{"compound": "TiMoS₃Se", "space_group": "#156", "method": "LDA", "remark": "without LO-TO splitting", "ω_max(Γ) [cm⁻¹]": 451}
{"compound": "CsAgF3 perovskite", "space_group": "I4/mcm", "system": "+0.75% uniaxial strain along [110]", "experimental value": "unstrained CsAgF3 (I4/mcm): volume 17.94 Å³/atom (diffraction)", "method": "PBE", "volume [Å³/atom]": 18.9}
{"compound": "GeSi₇", "space_group": "#8", "system": "under 1.5 GPa pressure", "method": "PBEsol", "min. optical phonon freq. at Γ (imag. as negative) [cm⁻¹]": 87.20}
{"compound": "CrMoN₂", "space_group": "#8", "method": "PBEsol", "lattice parameter along the a axis [Å]": 3.879, "cell length b [Å]": 3.878, "lattice constant c [Å]": 5.806, "ρ [g/cm^3]": 7.089, "mean NN distance [Å]": 1.998, "conventional unit cell angle β [deg]": 109.3}